Simulation summary

Within ωB97M-V/SMD//B3LYP-D4, the aqueous cleavage of the Hf-O bond of Hf(OH)3-OTi(OH)3 (a cluster model of doped or mixed HfO2) by HF2⁻ (microsolvated by 3 extra waters, 1 mol/L etchant, metal binds the entering ligand first) (remark: this method missed its lab check; includes the metal's uptake of water; the metal may hold too few waters; forms with a further bridge, which can be much lower, were left out) is found to have a ΔG of the reactant complex vs. separated reactants (25 °C) of -20.2 kJ mol⁻¹, a relative Gibbs energy of intermediate 1 (bond intact, new group other than H2O on the metal center, 25 °C, separated reactants = 0) of -91.5 kJ mol⁻¹, a Gibbs energy at 25 °C of the second transition state, where the hafnium–fluorine bond forms, referenced to infinitely separated reactants of -51.7 kJ mol⁻¹, a ΔG(IM2) relative to isolated reactants (bond unbroken, new metal-bound group other than H₂O, T = 25 °C) of -124.0 kJ mol⁻¹, a free energy at 25 °C of the third activated complex (3 hydrogen transfers) with the separated reactants taken as zero of -60.3 kJ mol⁻¹ and a Gibbs energy ΔG at 25 °C of the third intermediate referenced to the separated reactants (uncleaved bond, new ligand other than water at the metal centre) of -104.7 kJ mol⁻¹.
Within harmonic transition-state theory on RPBE//rev-vdW-DF2, the reaction CH2NC* + O* → CHNC* + OH* on Ru(0001) is found to have a log10 k_fwd (s⁻¹ per site, unit coverages) at 200 °C of -4.8, a log10 k_fwd (s⁻¹ per site, unit coverages) at 300 °C of -1.7, a log10 k_fwd (s⁻¹ per site, unit coverages) at 400 °C of 0.4 and a log10 of the reverse rate constant in s⁻¹ at 300 °C, per site at unit coverages of 4.7.
hexagonal Y2Ni12P7 in P-6 (at the r2SCAN equilibrium geometry) was studied in HSE06 + Boltzmann transport with a constant relaxation time (remark: the same calculation in r2SCAN missed its lab check on Hall coefficients for a constant mean free path; so anisotropic that a polycrystal's value can lie far from the mean), where its ordinary RH at 295 K (H ∥ a, low-field limit, negative if electron-like) equals 2.83 ×10⁻¹⁰ m³/C, its initial slope dρ_H/dB of the ordinary Hall resistivity at 295 K for B ∥ c (negative if electron-like) equals -10.7 ×10⁻¹⁰ m³/C and its direction-averaged ordinary low-field Hall coefficient RH at 295 K (negative for electrons) equals -1.69 ×10⁻¹⁰ m³/C.
Within harmonic transition-state theory on r2SCAN+rVV10//rev-vdW-DF2, the reaction SiHBr* → SiBr* + H* on Si-terminated TaSi2(10-12) (remark: the same calculation in rev-vdW-DF2 missed its lab check on barriers; the surface itself rearranges) is found to have a 200 °C forward rate constant, log10(k/s⁻¹) of 12.7, a 300 °C forward rate constant, log10(k/s⁻¹) of 12.8 and a 400 °C forward rate constant, log10(k/s⁻¹) of 12.9.
The etch step *NbOF + *F → NbOF2(g) (the Nb is an adatom, and takes F from the terrace) on Nb(110) with 7.3×10¹⁴ cm⁻² F adsorbed on the terrace (surface area of 1.23 nm² per cell) was studied in rev-vdW-DF2//r2SCAN+rVV10 (remark: not checked against measurements), where its energy barrier equals 0.78 eV and its backward barrier from the adsorbed product state equals 0.38 eV.
a single gas-phase pair of neutral Mg and Pt atoms (lowest electronic state found, head-on collision, vs. center-of-mass energy) was studied in scalar-relativistic LDA (remark: not checked against measurements; lacks spin-orbit coupling, which matters here), where its internuclear separation at closest approach for E = 1 eV equals 1.712 Å, its internuclear separation at closest approach for E = 3 eV equals 1.637 Å, its internuclear separation at closest approach for E = 10 eV equals 1.476 Å, its internuclear separation at closest approach for E = 30 eV equals 1.270 Å and its internuclear separation at closest approach for E = 100 eV equals 1.015 Å.
Within vdW-DF2, HfBr4(ads) on clean Co(0001) (adsorbed as the whole molecule, 1.19 per square nanometre) (remark: the same calculation in r2SCAN+rVV10 missed its lab check) is found to have an electronic adsorption energy ΔE_ads, exothermic negative of -1.11 eV.
An inhibitor layer of pyrrole (bound by pyrrole + OH* → C4H4N* + H2O) on amorphous Al2O3 with 7.2 OH per nm² (1.11 nm² cell) was studied in HSE06-D3(BJ)//r2SCAN+rVV10 (remark: r2SCAN+rVV10 missed its lab check on layers' densities and losses; one patch of a glass that a learned potential made; sensitive to the site; the slab has a lower form; this layer may not form), where its reaction energy per added molecule from 0 to 0.9 per nm² equals -0.05 eV, its reaction energy per added molecule from 0.9 to 1.8 per nm² equals 0.07 eV, its reaction energy per added molecule from 1.8 to 2.7 per nm² equals 0.12 eV and its reaction energy per added molecule from 2.7 to 3.6 per nm² equals 0.81 eV.
Within HSE06, wurtzite-structure Al0.75Sc0.25N containing 4.17 at.% magnesium and 4.17 at.% hafnium relative to total cations (stress-free, Al32Sc12Hf2Mg2N48 SQS supercell, one configuration) (remark: not checked against measurements) is found to have a unit-cell dimension a of 3.257 Å and a cell length c of 5.003 Å.
Interstitial B (B_i) in β-SiC (defect charge +3, concentration 1e20 cm⁻³, carrier-phonon scattering not included) was studied in PBEsol (partly with r2SCAN force constants) + T-matrix and Boltzmann transport (remark: the same calculation in r2SCAN missed its lab check on dopants that give free carriers; the defect's scattering is probably a little low; may not be converged in the phonon mesh), where its relative reduction in κph (300 K) equals 32 % and its added lattice thermal resistivity Δ(1/κL) at room temperature equals 0.99 m K/kW.
Within r2SCAN, hexagonal V2AlC in P63/mmc is found to have a B0 of 185 GPa. Experimentally, V2AlC (P63/mmc) has a bulk modulus of 152 GPa (polycrystal, ultrasonic speeds of sound).
An O atom (bonded to 1 In, 1 Ga and 2 Zn; to 1 In, 1 Ga and 1 Zn without the defect; 3.55 Å from the defect) at interstitial H (charge -1; as H on metal; nearest metals Zn at 1.7 Å, Ga at 1.7 Å, Zn at 2.9 Å, Zn at 3.0 Å and In at 3.3 Å) in amorphous In-Ga-Zn oxide (In:Ga:Zn = 1:1:2) was studied in LAK on r2SCAN geometries (remark: such values missed their lab check; a learned potential made the glass; usually not the lowest form at this charge; includes a lasting rearrangement of the glass), where its C_Q(¹⁷O) equals 2.42 MHz.
the surface reaction C2H4* + O* ⟶ CH2CH* + OH* on the Cu(111) slab was studied in harmonic transition-state theory on r2SCAN+rVV10//rev-vdW-DF2 (remark: the same calculation in rev-vdW-DF2 missed its lab check on barriers), where its log10 k_fwd (s⁻¹ per site, unit coverages) at 200 °C equals 3.0, its log10 k_fwd (s⁻¹ per site, unit coverages) at 300 °C equals 4.7, its log10 k_fwd (s⁻¹ per site, unit coverages) at 400 °C equals 5.8 and its log10 of the reverse rate constant in s⁻¹ at 300 °C, per site at unit coverages equals 4.5.
Within r2SCAN (VASP), S on Ge's site at the extrinsic stacking fault on (111) in Ge in Fd-3m (charge 0) is found to have a QTAIM charge of S in the site adjacent to the fault plane of -0.6 e, a minimum S–Ge separation for the site nearest the fault plane of 2.495 Å, an off-site shift Δr(S) at the site closest to the fault of 0.02 Å, a QTAIM charge of S at a site remote from the fault of -0.6 e, a shortest nearest-neighbour distance d(S–Ge) at a site remote from the fault of 2.543 Å and an off-center displacement of S far from the fault of 0.01 Å.
solid W(C13H28N3)(NtBu)2Cl (C13H28N3 has SMILES CC(C)N=C([N-]C(C)C)N(C(C)C)C(C)C) (molecular solid crystallizing in P-1, primitive cell containing 2 formula units) was studied in r2SCAN+rVV10//rev-vdW-DF2 (remark: the same calculation in rev-vdW-DF2 missed its lab check on differences between like compounds), where its ΔE_sub (static, no vibrations) equals 142.9 kJ mol⁻¹ and its sublimation enthalpy at 298 K from the static energy with a −2RT correction equals 137.9 kJ mol⁻¹.
Within HSE06, a Ga atom occupying a P lattice site (GaP) in zinc-blende InP in F-43m (spin magnetic moments of 3 and 2 μB in charge states +1 and 0, respectively) (remark: the same atoms are lower as another defect; the spin is unsure) is found to have a (0/+1) charge transition level above the VBM of 0.48 eV and a (0/+1) charge transition level below the CBM of 0.87 eV.